At the rVV10 level, NbTe2 (space group P63/mmc, #194) shows a frequency of the lowest Γ-point optical mode (negative values denote imaginary frequencies) of 17.35 cm⁻¹.

At the SevenNet-l3i5 (machine-learned potential) level, Ti2Cr (space group Cmcm) (-1.5% biaxial strain in the (001) plane) shows a frequency of the lowest Γ-point optical mode (negative values denote imaginary frequencies) of 112.7 cm⁻¹.

According to DFT (PBEsol), B4P2AsSb (space group Amm2, #38) (at p = 7.5 GPa) has a volume per atom of 13 Å³ per atom.

According to HSE06 hybrid DFT, AlB2-type TiB2 (space group P6/mmm) (-2.25% uniaxial strain along [11-20]) has a volume per atom of 8 Å³ per atom. In the lab, unstrained TiB2 (P6/mmm) shows a volume of 8.59 Å³/atom (diffraction).

At the r2SCAN meta-GGA level, La3PAs2 (space group Immm, #71) shows a frequency of the lowest Γ-point optical mode (negative values denote imaginary frequencies) of 95.19 cm⁻¹.

At the SOGGA level, AuSn2 (space group R-3m) (+1.5% shear strain between [11-20] and [0001]) shows a mean density of states in a window of roughly ±0.2 eV centred on EF of 0.492 states/eV per atom, an average electron speed at the Fermi level of 9.598 10⁵ m/s, an elastic strain energy of 0.294 meV/atom and a σ_shear of 0.202 GPa.

According to SevenNet-0 (machine-learned potential), CaO3 (space group Aea2, #41) (under biaxial strain of +1% in the (001) plane) has a volume per atom of 13 Å³ per atom.

According to DFT (PBEsol), ordered MgS0.6Se0.4 (space group I-4m2, #119) has an average electron effective mass of 0.22 m_e.

At the AM05 level, Ta3VN2 (space group P3m1) shows a volume per atom of 12 Å³ per atom.

According to HISS, Ta2MoVS8 (space group Pmm2) has a net spin moment of 0.2 μ_B/atom.

At the DFT-LDA level, ordered Rb0.5Na0.5HI2 (space group I222, #23) shows a formation energy per atom of -1.0 eV per atom.

At the DFT (PBEsol) level, BaTiF6 (space group R-3m, #166) (+2.4% [11-20] uniaxial strain) shows a frequency of the lowest Γ-point optical mode (negative values denote imaginary frequencies) of 18.72 cm⁻¹, a relative permittivity εr (electronic contribution, averaged over directions) of 2.672 and a directionally averaged long-wavelength refractive index of 1.635.

At the r2SCAN meta-GGA level, BaCaNi (space group P21/m, #11) (-1% [100] uniaxial strain) shows a frequency of the lowest Γ-point optical mode (negative values denote imaginary frequencies) of 46.15 cm⁻¹.

At the PET-OMAD-S (machine-learned potential) level, In4NP2As (space group Pmm2) shows a volume per atom of 23 Å³ per atom.

At the AM05 level, Au (space group Im-3m, #229) shows a mean density of states in a window of roughly ±0.4 eV centred on EF of 0.275 states/eV per atom.

At the rVV10 level, ZrSn3Se8 (space group R-3m, #166) shows a mean density of states in a window of roughly ±0.4 eV centred on EF of 0.408 states/eV per atom, a Hill-averaged shear modulus GH of 13.40 GPa, a Hill-averaged Young's modulus of 35.63 GPa, a C11 of 80.97 GPa, a C12 of 29.58 GPa and a C13 of 20.26 GPa.